Calculated properties

Sr2TiSnO6 in Fm-3m, cubic / AM05 (remark: doubtful) / hole mass (harmonic mean over directions): 1.116 m_e
WMoAl10 in P312, +1% uniaxial strain along [1-100] / DFT-LDA / density of states within about 0.4 eV of the Fermi level: 0.198 states/eV per atom
CsCl-type MgPd in Pm-3m / revPBE (remark: doubtful) / mean Fermi velocity: 6.392 10⁵ m/s
In2AlAsSb2 in Imm2, orthorhombic, under biaxial strain of -4.5% in the (001) plane / DFT (PBEsol) / calculated band gap: 0.00 eV
HfOsSi in P-62m, hexagonal, uniaxial strain ∥ [11-20]: +2.4% / r2SCAN meta-GGA / lattice constant a: 6.623 Å / lattice constant c: 3.681 Å / density: 13.95 g/cm³ / mean distance to the nearest neighbour: 2.567 Å / shortest distance from Si to its first shell of neighbours: 2.461 Å / longest distance from Si to its first shell of neighbours: 2.774 Å
beta-pyrochlore CsW2O6, under biaxial strain of -1% in the (001) plane / PET-OMat-S (machine-learned potential) / energy relative to the unstrained cell: 2.347 meV/atom / mean in-plane stress, positive in tension: -2.360 GPa
simple cubic Sb / PW91 / mean Fermi velocity: 15.75 10⁵ m/s
Cs2ClI in R-3m, rhombohedral / DFT (PBEsol) / bulk modulus: 12 GPa
Cd2SeTe in R3m, rhombohedral, +2.4% equibiaxial strain in (0001), other strain components zero / bond-order (force field) / lowest optical phonon at the zone centre (negative if imaginary): 56.08 cm⁻¹
ZnAl2SnO6 in P-3m1, trigonal / SevenNet-l3i5+D3(BJ) (machine-learned potential) / shear modulus (Hill average): 55.71 GPa / Young's modulus (Hill average): 142.2 GPa / elastic constant C11: 286.9 GPa / elastic constant C12: 125.3 GPa / elastic constant C13: 69.14 GPa / elastic constant C33: 81.08 GPa
InN / TASK / calculated band gap: 0.37 eV; vs observed: band gap 0.7 eV (photoluminescence)
In3GaSe3S in P3m1, trigonal, under biaxial strain of -2% in the (0001) plane / PBE+D3(BJ) / volume: 26.5 Å³ per atom
K2LaAlTe4 in C2/m, monoclinic / DFT (PBEsol) / bulk modulus: 29 GPa
In3GaSe4 in I-42m, -1.5% uniaxial strain along [001] / DFT (PBEsol) / energy relative to the unstrained cell: 1.309 meV/atom / uniaxial stress, positive in tension: -1.069 GPa
Al4SeS3 in P3m1, trigonal / DFT-LDA / hole mass (harmonic mean over directions): 0.510 m_e
Y2O3 in P-421c, +1.6% biaxial strain in the (110) plane / TPSS / calculated band gap: 3.71 eV; vs observed: unstrained Y2O3 (cubic, Ia-3): band gap 5.6 eV
γ′-TiCo3, P = 8 GPa / MEAM (force field) / volume: 11.3 Å³ per atom; vs observed: TiCo3 (Pm-3m) at ambient pressure: volume 11.38 Å³/atom (diffraction)
CoNi4Al5 in P4/mmm, tetragonal, uniaxial strain ∥ [100]: +0.5% / DFT (PBEsol) / calculated band gap: 0.00 eV
bulk Janus 3R-MoSSe / r²SCAN+rVV10 (remark: doubtful: it includes the strain energy of another functional's geometry) / formation energy: -0.89 eV per atom
CaFeB3O7 in Cmme / PBE+U / lattice constant a: 8.043 Å / lattice constant b: 11.92 Å / lattice constant c: 4.579 Å
TiZnGa2 in P4/mmm, tetragonal / DFT (PBE) / volume: 15.3 Å³ per atom
In4GaAs3Sb2 in Cm, monoclinic / PET-OMAD-S+D3(BJ) (machine-learned potential) / bulk modulus: 54 GPa
Tl2In2IClBr2 in P4mm, tetragonal, uniaxial strain ∥ [110]: -3.6% / HSE06@PBE / calculated smallest direct gap: 1.948 eV
VAsBr, sheet / HSEsol / largest spin moment on one atom: 1.213 μB
Al4P3As in R3m, rhombohedral / r²SCAN+D3(BJ) / calculated band gap: 1.67 eV
MgMnPCl in R3m, rhombohedral / DFT-LDA (remark: not the ground state) / density of states within about 0.2 eV of the Fermi level: 0.538 states/eV per atom / mean Fermi velocity: 2.326 10⁵ m/s / spin polarisation near the Fermi level: 0.59 % / largest spin moment on one atom: 3.063 μB
B4N3P in P3m1 / DFT-LDA / volume: 7.0 Å³ per atom
Ga5AlN6 in Cm, monoclinic / GFN1-xTB (tight binding) / volume: 12.9 Å³ per atom
ScIn2AlO6 in R3, rhombohedral, under biaxial strain of -1.2% in the (0001) plane / DFT (PBEsol) / energy relative to the unstrained cell: 4.057 meV/atom / mean in-plane stress, positive in tension: -4.665 GPa
CuPt-ordered InGaSb2 in R3m / DFT (PBEsol) / volume: 31.6 Å³ per atom
Al2O3 in Pnnm, at 8 GPa / HSE06@PBE / calculated band gap: 5.48 eV; vs observed: Al2O3 (α, R-3c) at ambient pressure: band gap 8.8 eV (direct)
SrCoNO2 in P4/mmm, tetragonal, uniaxial strain ∥ [110]: +1.6% / DFT (PBEsol) / mean transverse strain: -0.303 %